Simulation summary

MACE-MPA-0 (machine-learned potential) run on orthorhombic La2LuNbO7 (space group Ama2) finished: volume = 15 Å³/atom
PBE+D3(BJ) run on Mo4S7Se (space group Pm), +1.5% uniaxial strain along [010] finished: volume = 18 Å³/atom
PBE+D3(BJ) run on orthorhombic Se (space group Pbam) finished: volume = 23 Å³/atom [experiment: Se (P21/c): volume 29.25 Å³/atom (150 K, diffraction)]
DFT-PBEsol run on tetragonal Na4AuTl3 (space group P-4m2) (remark: doubtful: it relaxed to a cell whose proportions differ from the given one's by over 8%) finished: volume = 24 Å³/atom
DFT-r2SCAN run on tetragonal TlGaSb2 (space group P-4m2) finished: volume = 33 Å³/atom
RPBE run on 4H-SiC, +1.5% (0001) biaxial strain finished: volume = 11 Å³/atom [experiment: unstrained SiC (R3m): volume 10.36 Å³/atom (diffraction)]
PBE+D3(BJ) run on orthorhombic Ga2AlAs3 (space group Imm2), +1.6% (001) biaxial strain finished: volume = 23 Å³/atom
MACE-MPA-0 (machine-learned potential) run on trigonal WTa2 (space group P-3m1) finished: volume = 18 Å³/atom
DFT-PBEsol run on orthorhombic InGaPSb (space group Pmm2), -2.4% (001) biaxial strain finished: volume = 26 Å³/atom
DFT-PBEsol run on Cr (space group Im-3m) finished: volume = 11 Å³/atom [experiment: volume 11.99 Å³/atom (diffraction)]
DFT-PBE run on Mg2Ni8P (space group P4/mmm) finished: volume = 12 Å³/atom
PET-OMat-S (machine-learned potential) run on orthorhombic ordered Sn0.125Si0.375Ge0.5 (space group Pmm2), -1% (001) biaxial strain finished: volume = 23 Å³/atom